Computed values

crystal  space group  expt.  theory  remark  result
KCs2AsO4  P21/m, no. 11  -  HSE06 hybrid DFT  -  calculated direct gap Eg^dir 5.47 eV; calculated band gap including spin-orbit coupling 5.43 eV
ZnIn4P4S  R3m  -  GW (G₀W₀@r2SCAN)  -  calculated direct gap Eg^dir 1.45 eV; quasiparticle residue at the top of the valence band 0.76; quasiparticle weight at the conduction band minimum 0.79; calculated band gap including spin-orbit coupling 1.42 eV; calculated lowest direct energy gap with spin–orbit effects 1.42 eV
OsFr5O6  C2/m, no. 12  -  r2SCAN meta-GGA  -  calculated direct gap Eg^dir 0.23 eV; calculated band gap including spin-orbit coupling 0.14 eV
OsRb4O4  C2/m, no. 12  -  r2SCAN meta-GGA  -  calculated direct gap Eg^dir 0.97 eV; calculated band gap including spin-orbit coupling 0.83 eV
CoYSrO4  Aem2, no. 39  -  HSE06 hybrid DFT  -  calculated direct gap Eg^dir 3.02 eV; calculated band gap including spin-orbit coupling 3.00 eV
DyKSiS4  P21, no. 4  -  HSE06 hybrid DFT  4f levels left out  calculated direct gap Eg^dir 3.92 eV
MoS2O8  P-1, no. 2  -  HSE06 hybrid DFT  -  calculated direct gap Eg^dir 2.04 eV
C9H13ClCuN2O3  P21, no. 4  -  HSE06 hybrid DFT  -  calculated direct gap Eg^dir 3.87 eV
Al2SrTe4  P4/nbm, no. 125  -  HSE06 hybrid DFT  -  calculated direct gap Eg^dir 2.16 eV; calculated band gap including spin-orbit coupling 1.93 eV; calculated lowest direct energy gap with spin–orbit effects 1.93 eV
Pm2NdPrN4  P2/m, no. 10  -  HSE06 hybrid DFT  4f levels left out  calculated direct gap Eg^dir 0.58 eV
Na3Ba2NpO6  C2/m  -  HSE06 hybrid DFT  -  calculated direct gap Eg^dir 2.99 eV
HfUBaS6  P-31c, no. 163  -  HSE06 hybrid DFT  -  calculated direct gap Eg^dir 2.30 eV; calculated band gap including spin-orbit coupling 1.98 eV; calculated lowest direct energy gap with spin–orbit effects 1.98 eV
Pa2Se4I  Ima2, no. 46  -  HSE06 hybrid DFT  -  calculated direct gap Eg^dir 1.35 eV
KCs2IF8  I-4m2, no. 119  -  r2SCAN meta-GGA  -  calculated direct gap Eg^dir 4.69 eV; calculated band gap including spin-orbit coupling 4.09 eV
Sn3GeSe4  Pm  -  HSE06 hybrid DFT  -  calculated direct gap Eg^dir 1.43 eV; calculated band gap including spin-orbit coupling 0.91 eV; calculated lowest direct energy gap with spin–orbit effects 1.37 eV
MgSrBaSbAs  Cmc21, no. 36  -  HSE06 hybrid DFT  -  calculated direct gap Eg^dir 1.90 eV; calculated band gap including spin-orbit coupling 1.48 eV; calculated lowest direct energy gap with spin–orbit effects 1.76 eV
Ag2Cs2SeS  P21/m, no. 11  -  HSE06 hybrid DFT  -  calculated direct gap Eg^dir 2.96 eV; calculated band gap including spin-orbit coupling 2.95 eV
Li5Ce5Si4N12  P-4b2  -  HSE06 hybrid DFT  -  calculated direct gap Eg^dir 2.36 eV
AuCs2O2  I4/mmm, no. 139  -  r2SCAN+rVV10  -  calculated direct gap Eg^dir 0.43 eV; calculated band gap including spin-orbit coupling 0.00 eV
MoO3  Cmcm  MoO3 (orthorhombic alpha-MoO3, Pnma): smallest direct gap 3.2 eV (nanostructure, diffuse reflectance spectroscopy)  r2SCAN meta-GGA  -  calculated direct gap Eg^dir 1.95 eV
Ga2Cs4Se5  P-1, no. 2  -  HSE06 hybrid DFT  -  calculated direct gap Eg^dir 3.25 eV; calculated band gap including spin-orbit coupling 3.22 eV
RbI3  Pnma, no. 62  -  HSE06 hybrid DFT  -  calculated direct gap Eg^dir 2.69 eV; calculated band gap including spin-orbit coupling 2.39 eV; calculated lowest direct energy gap with spin–orbit effects 2.42 eV
C2H5N5  P21/c, no. 14  -  HSE06 hybrid DFT  -  calculated direct gap Eg^dir 5.36 eV; calculated band gap including spin-orbit coupling 5.22 eV
PuRb3Cl7  Cm, no. 8  -  HSE06 hybrid DFT  -  calculated direct gap Eg^dir 1.97 eV
Sr5Mg2Sb5F  Cmcm  -  HSE06 hybrid DFT  -  calculated direct gap Eg^dir 0.15 eV; calculated band gap including spin-orbit coupling 0.06 eV; calculated lowest direct energy gap with spin–orbit effects 0.06 eV
Li2V2O11P2  P21212, no. 18  -  HSE06 hybrid DFT  -  calculated direct gap Eg^dir 3.33 eV; calculated band gap including spin-orbit coupling 3.32 eV
Zn2Na2O3  P21/c, no. 14  -  HSE06 hybrid DFT  -  calculated direct gap Eg^dir 2.72 eV; calculated band gap including spin-orbit coupling 2.72 eV
SnCdHgSe4  I-4, no. 82  -  HSE06 hybrid DFT  -  calculated direct gap Eg^dir 1.28 eV; calculated band gap including spin-orbit coupling 1.14 eV; calculated lowest direct energy gap with spin–orbit effects 1.14 eV
BeCa2Ge2O7  P-421m, no. 113  -  HSE06 hybrid DFT  -  calculated direct gap Eg^dir 5.75 eV; calculated band gap including spin-orbit coupling 5.62 eV
Rh2CdNa2O6  C2/m, no. 12  -  HSE06 hybrid DFT  -  calculated direct gap Eg^dir 0.92 eV
GaNiNaF6  P42nm, no. 102  -  HSE06 hybrid DFT  -  calculated direct gap Eg^dir 6.46 eV
V2InK3O8  P-3m1, no. 164  -  HSE06 hybrid DFT  -  calculated direct gap Eg^dir 5.08 eV; calculated band gap including spin-orbit coupling 5.08 eV